Simulation summary

With rVV10, we obtain for trigonal STe3WZr (No. 156) (remark: without LO-TO splitting) a top optical phonon of 260 cm⁻¹.

Calculations on La4Al3Ga (C2/m) with PET-OMAD-S (machine-learned potential) yield a volume of 25.0 Å³ per atom.

With DFT-LDA, we obtain for rhombohedral HgSSn3Te3 (No. 160) a density of states within about 0.2 eV of the Fermi level of 0.161 states/eV per atom.

With r2SCAN+D3(BJ), we obtain for Sb2STe2 (P2/m) (+1% uniaxial strain along [010]) a volume of 30.1 Å³ per atom.

With GGA-PBEsol, we obtain for La2BiO2 (I4/mmm) a theoretical band gap of 0.00 eV.

Calculations on tetragonal PbS4Sr3 (No. 123) with mBEEF yield a volume of 27.8 Å³ per atom.

Calculations on FeNi5 (P4/mmm) (+3% biaxial strain in the (001) plane, other dimensions held) with HSEsol yield a density of states within about 0.2 eV of the Fermi level of 0.465 states/eV per atom, a spin polarisation near the Fermi level of -48.63 % and a largest spin moment on one atom of 3.252 μB.

Calculations on tetragonal AgFRaS (No. 129) with WC yield a hole mass (harmonic mean over directions) of 0.673 m_e.

With PET-OMAD-S (machine-learned potential), we obtain for tetragonal As2InZn2 (No. 139) a volume of 19.9 Å³ per atom.

Calculations on tetragonal O3SnSr (at 3 GPa) with rigid-ion Morse (force field) yield a volume of 13.1 Å³ per atom. In the lab, O3SnSr (Pnma) at ambient pressure shows a volume of 13.13 Å³/atom (diffraction).

With r²SCAN, we obtain for BaNiO3 (P63mc) (remark: doubtful) a theoretical band gap of 1.59 eV.

With revTPSS, we obtain for orthorhombic Ca2O3Ta (No. 71) a density of states within about 0.2 eV of the Fermi level of 0.404 states/eV per atom.

With GGA-PBEsol, we obtain for monoclinic Co3H8O12P2 (No. 14) a net moment of 0.36 μB per atom.

Calculations on orthorhombic FeLaO3 (No. 62) with GGA-PBEsol yield a density of states within about 0.4 eV of the Fermi level of 0.565 states/eV per atom, a spin polarisation near the Fermi level of -63.74 % and a largest spin moment on one atom of 2.562 μB. As measured, FeLaO3 (Pnma) has an ordered moment of 4.65 μB (for Fe, 43 K, neutron powder diffraction).

With r²SCAN, we obtain for WNb2Co (R-3m) a density of 11.08 g/cm³, a mean distance to the nearest neighbour of 2.756 Å, a lattice constant a of 2.790 Å, a lattice constant c of 28.60 Å and a mean distance from the Nb site to its 12 nearest neighbours of 2.834 Å.

Calculations on trigonal At2Ca (No. 164) (+3% biaxial strain in the (0001) plane, other dimensions held) with HSE06+D3 yield a theoretical smallest direct gap of 3.761 eV, a hole mass (harmonic mean over directions) of 0.692 m_e, an energy relative to the unstrained cell of 7.594 meV/atom and a mean in-plane stress, positive in tension of 0.884 GPa.

Calculations on TeAsBr (P21/m) with HSE06+D3 yield a shortest distance from Te to another atom of 2.695 Å.

Calculations on rhombohedral AgAl4CoRh2 (No. 166) with HSE yield a theoretical band gap of 0.00 eV.

Calculations on monoclinic IOSc (No. 12) (-1% biaxial strain in the (100) plane) with rVV10 yield a volume of 22.4 Å³ per atom.

Calculations on RuTe5 (Cmmm) with vdW-DF3-opt2 yield an energy of formation of 0.08 eV per atom.

Calculations on orthorhombic RhSn2 (No. 64) (+1% uniaxial strain along [100]) with PET-MAD-S 1.6 (machine-learned potential) yield an energy relative to the unstrained cell of 0.752 meV/atom and a uniaxial stress, positive in tension of 1.159 GPa.

With HSE, we obtain for orthorhombic Fe8MnPdPt2 (No. 38) (remark: not the ground state) a theoretical band gap of 0.00 eV.

With HSE, we obtain for tetragonal Fe5Si (No. 123) a theoretical band gap of 0.00 eV.

Calculations on cubic Ru (No. 223) with HSE yield a volume of 13.6 Å³ per atom. Experiment gives Ru (P63/mmc) a volume of 13.57 Å³/atom (diffraction).